Calculated properties

formula, space group, case, functional, remark, result, expt.
GaVO4, C2/m, "(001) surface, 12.4 Å film", optB88-vdW, doubtful: it includes the strain energy of another functional's geometry, surface energy σ 0.45 J m-2, -
Cd2Hg2SSe3, P3m1, "(11-20) surface, 10.7 Å film", DFT-r2SCAN, -, calculated Eg^dir 1.246 eV, -
TiPtAu, #129, "(100) surface, film thickness 10.1 Å", DFT-r2SCAN, -, surface energy σ 2.24 J m-2, -
CaCu3O4, Cmmm, -, DFT-r2SCAN, -, maximum spin magnetic moment on a single atom 0.573 Bohr magnetons, -
2H delafossite CuAlO2, -, "Te at the Cu position, substitution level 1/8", DFT-r2SCAN, doubtful, substitution energy E_sub 0.77 eV, -
SnZrS3, #62, "(010) surface, film thickness 3.7 Å", DFT-HSE06, -, surface energy σ 0.30 J m-2, -
AgAu3Sb4Te4, #8, -, DFT-PBEsol, -, "density 8.989 g cm⁻³; mean nearest-neighbor separation 2.768 angstrom; length of lattice vector a 20.80 angstrom; b-axis lattice constant 4.313 angstrom; unit-cell edge length c 7.473 angstrom; ∠(a, c) of the conventional cell 110.8 °", -
LaPtAuGa2, #129, "(110) surface, film thickness 6.6 Å", DFT-r2SCAN, -, mean nearest-neighbor separation 2.648 angstrom; slab thickness between the outermost nuclei 4.594 angstrom; shortest interatomic distance 2.451 angstrom, -
Sr2Pt3Sn, #166, "Ba at the Sr position, substitution level 1/8", MACE-MPA-0 (machine-learned potential), -, substitution energy E_sub 0.48 eV, -
KTlSe3, #36, "Zn at the Tl position, substitution level 1/8", PET-OMat-S (machine-learned potential), -, substitution energy E_sub 0.69 eV, -
Sr2CoPtO6, #87, "(100) surface, film thickness 5.2 Å", DFT-HSE06, doubtful: it includes the strain energy of another functional's geometry, surface energy σ 0.85 J m-2, -
Si7C3Ge4, #1, "Sn at the Si position (site 6 of 7), substitution level 1/14", DFT-HSE06, -, substitution energy E_sub 0.52 eV, -
K2TeI4, #139, "neutral vacant I site, simulation box of 28 atoms", PBEsol+D3, -, net spin magnetic moment per cell 1 Bohr magnetons; maximum spin magnetic moment on a single atom 0.572 Bohr magnetons, -
NaSi6, #63, -, MACE-MPA-0 (machine-learned potential), doubtful: it relaxed to a cell whose proportions differ from the given one's by over 8%, bulk modulus K 65 GPa, "bulk modulus = 87 GPa (powder, synchrotron X-ray diffraction in a diamond anvil cell)"
BiSF, #156, -, r²SCAN+D3(BJ), -, length of lattice vector a 4.009 angstrom; density 7.160 g cm⁻³; mean nearest-neighbor separation 2.531 angstrom, -
LiAlPb2O6, #146, "neutral O interstitial, relative to the pure elements, supercell of 40 atoms", DFT-PBEsol, -, defect formation energy 1.56 eV, -